Computed values

Ag<sub>2</sub>Al<sub>2</sub>TeSe<sub>3</sub> (space group C2)
functional: r²SCAN+rVV10
crystallographic density D<sub>x</sub>: 5.13 g/cm^3
energy relative to competing phases: 29 meV atom⁻¹
cohesive energy (E<sub>coh</sub>): 3.68 eV/atom

orthorhombic AuNb$_{2}$N (space group Cmcm), (010)-oriented surface
functional: PBEsol
surface formation energy: 1.92 J/m²

La<sub>16</sub>Ir<sub>15</sub>AsO<sub>48</sub> (space group P1)
functional: r²SCANh
heat of formation: -2.27 eV/atom

Ge<sub>2</sub>BrF<sub>3</sub> (space group P2<sub>1</sub>2<sub>1</sub>2<sub>1</sub>)
functional: r²SCAN+rVV10
heat of formation: -1.77 eV/atom

Ca<sub>3</sub>Mg<sub>3</sub>In<sub>3</sub>Si<sub>3</sub>SbAs<sub>2</sub> (space group P31m)
functional: r²SCANh
calculated VBM–CBM gap: 1.02 eV

MnCo (space group P4/nmm)
functional: r2SCAN
maximum local magnetic moment: 3.47 μB
magnetic polarization J: 0.00 T
magnitude of the spin polarization at the Fermi level: 0.00 %
energy advantage of parallel spin alignment over the best alternative arrangement: -124 meV per magnetic atom

Li<sub>4</sub>Zn<sub>27</sub>TeO<sub>32</sub> (space group P-4), V<sub>O</sub>
functional: the study of a defect (r²SCAN, against HSE06's band edges)
oxygen vacancy formation energy (oxygen-poor limit, E<sub>F</sub> at midgap): -1.26 eV

YZrGe<sub>2</sub> (space group Cmcm)
functional: r²SCAN+rVV10
heat of formation: -0.88 eV/atom

LiNiVO4 (space group P2/c)
functional: r²SCAN+U
maximum local magnetic moment: 1.68 μB
magnetic polarization J: 0.00 T
energy advantage of parallel spin alignment over the best alternative arrangement: -2 meV per magnetic atom

CaPbV<sub>2</sub>O<sub>8</sub> (space group C2)
functional: r2SCAN
crystallographic density D<sub>x</sub>: 4.97 g/cm^3
energy relative to competing phases: 94 meV atom⁻¹
cohesive energy (E<sub>coh</sub>): 5.38 eV/atom

SrLaPTe (space group P4/nmm)
functional: HSE06+D3
net spin moment: 0.00 μB per atom

(110)-oriented Na<sub>3</sub>Ca<sub>2</sub>Th<sub>3</sub>F<sub>18</sub> surface (space group I-43m)
functional: r²SCAN+rVV10
VBM depth below vacuum: 2.85 eV

SnB4O7 (space group P-1)
functional: r2SCAN
calculated VBM–CBM gap: 3.65 eV

bismuth tantalate (BiTaO<sub>4</sub>) (space group P-1)
functional: G0W0 from r²SCAN
calculated electronic energy gap E<sub>g</sub> in the G0W0 approximation: 4.39 eV
experiment: band gap 2.77 eV (powder, UV-visible diffuse reflectance)

Ni<sub>6</sub>Zn<sub>5</sub>Sb<sub>2</sub> (space group R-3m)
functional: r2SCAN
heat of formation: -0.21 eV/atom

Ta35AgTe5Se5 (space group P4)
functional: r²SCAN+rVV10
heat of formation: -0.14 eV/atom